formula & symmetry & system & method & remark & result & observed \\
\hline
sodium lithium beryllium fluoride Na₃LiBe₂F₈ & P2₁/m & element: Li & a learned potential, harmonic, on a structure that the potential relaxed and DFT didn't & - & lowest optical phonon at Γ (negative if imaginary) by a learned potential -118 cm⁻¹; highest phonon at Γ without the LO shift by a learned potential 897 cm⁻¹; lowest phonon among the waves that double the cell (negative if imaginary) by a learned potential -118 cm⁻¹; most imaginary phonon (negative, or 0 if there is none) by a learned potential -118 cm⁻¹; top of the phonon spectrum by a learned potential 980 cm⁻¹ & - \\
K₆AsOBr & F4̄3m & - & vdW-DF-cx & - & volume 31.7 Å³/atom & - \\
PbCaSb₂Br₄ & P2₁/m & - & r2SCAN+rVV10 & - & volume 34.2 Å³/atom & - \\
scheelite-type BaMoO4 & I41/a & - & DFT-HSE06 & - & theoretical band gap 5.59 eV & band gap = 4.43 eV (Urbach fit of absorption edge) \\
Na2ZnNiO4 & P2/c & - & DFT-r2SCAN & - & theoretical band gap 1.18 eV & - \\
AlAsO₄ & P3₁21 & - & DFT-r2SCAN & - & net moment 0.00 μB/atom & - \\
LuZnPO & P4/nmm & - & DFT-r2SCAN & - & energy of formation -1.98 eV/atom & - \\
Li₅Na₃Si₂O₈ & I4₁ & - & DFT-r2SCAN & - & theoretical least direct gap 5.11 eV & - \\
strontium calcium gallium silicide SrCaGa₂Si₂ & P6̄m2 & - & DFT-r2SCAN & - & net moment 0.00 μB/atom & - \\
Rh3InPb2 & P6/mmm & - & r2SCAN+rVV10 & - & volume 20.3 Å³/atom & - \\
Zn₅Sb₂Br₄ & I4̄ & - & r2SCAN+rVV10 & - & volume 27.9 Å³/atom & - \\
Ca2SnI6 & R-3 & - & the Bethe-Salpeter equation (on r2SCAN's bands) & - & binding energy of the lowest singlet exciton by the Bethe-Salpeter equation 0.681 eV; height of the first bright exciton above the lowest singlet 0.000 meV; total oscillator strength of the first bright exciton 0.58 per nm³; height of the lowest singlet exciton above the lowest triplet 712.4 meV & - \\
LuCuGe & P63mc & - & phonons alone in PBEsol, at 300 K & - & mean free path of electrons at 300 K 22.9 nm & - \\
potassium tin chloride KSnCl₃ & R3c & - & DFT-r2SCAN & - & density 2.62 g/cm³; cohesive energy 3.20 eV/atom & - \\
sodium silver arsenide NaAg₅As & P4/nmm & - & r2SCAN+rVV10, from the Fermi surface & - & mean plasma frequency 4.65 eV & - \\
indium aluminum sulfide InAlS₃ & Cmc2₁ & - & r2SCAN+rVV10 & - & energy of formation -1.01 eV/atom & - \\
AgMoO₆As & P1̄ & - & DFT-r2SCAN & - & density 5.19 g/cm³; cohesive energy 4.61 eV/atom & - \\
gadolinium cobalt nickel boride Gd₃Co₇Ni₂B₆ & Cmmm & - & DFT-r2SCAN & - & theoretical band gap 0.00 eV & - \\
Rb2AuAs & Cmcm & - & r2SCAN+rVV10 & - & lowest optical vibration at Γ 43 cm⁻¹; highest vibration at Γ, with the longitudinal shift 222 cm⁻¹ & - \\
cesium chromium tin bromide Cs₂CrSnBr₆ & P4/mmm & - & r2SCAN+rVV10 & - & energy of formation -1.39 eV/atom & - \\
radium titanium oxide Ra₂TiO₄ & P2₁/c & - & DFT-HSE06 & - & theoretical band gap 5.27 eV & - \\
In₆Te₅Se₄ & P31m & - & DFT-PBE & - & theoretical least direct gap 0.84 eV & - \\
GeBrCl & Pnma & - & r2SCAN+rVV10 & without LO-TO splitting & top optical phonon 262 cm-1 & - \\
lanthanum lutetium telluride LaLuTe₄ & P4mm & - & r2SCAN+rVV10 & - & energy of formation -1.39 eV/atom & - \\
NaCrTe2 & P-3m1 & - & r2SCAN+rVV10 & - & density-of-states mass of the electrons 5.06 mₑ; electron mass in the lightest direction 0.61 mₑ; electrons' distance to the next band at their edge 0.59 eV; density-of-states mass of the holes 1.94 mₑ; hole mass in the lightest direction 0.55 mₑ; holes' distance to the next band at their edge 0.00 eV & - \\
potassium barium antimonide KBaSb & P6₃/mmc & - & r2SCAN+rVV10 & - & bulk modulus 26 GPa & - \\
NaBaRhH6 & F-43m & - & DFT-r2SCAN & - & volume 13.1 Å³/atom & - \\
KGeClF2 & P21/m & - & DFT-r2SCAN & - & theoretical band gap 4.08 eV & - \\
RbIF₂ & R3̄m & - & r2SCAN+rVV10 & - & energy of formation -1.97 eV/atom & - \\
yttrium zirconium selenide YZrSe₂ & R3̄m & - & DFT-r2SCAN & - & density 6.31 g/cm³; energy above competing phases 214 meV/atom; cohesive energy 5.31 eV/atom; states at Fermi level 0.42 per eV per atom & - \\
alpha-ZrI₂ & - & - & r2SCAN+rVV10 & - & holes' distance to the next band at their edge 0.44 eV; mean mass of the heavier carrier 1.07 mₑ; contrast between the electrons' and the holes' directions 12.6 & - \\
Mg-Ir-Pt-Zn compound Mg₂IrPt₂Zn & P4/mmm & - & r2SCAN, intrinsic part, bands filled at 300 K & - & spin Hall conductivity in r2SCAN 543 ħ/e S/cm; spin Hall conductivity in r2SCAN with the spin along its own flow 160 ħ/e S/cm & - \\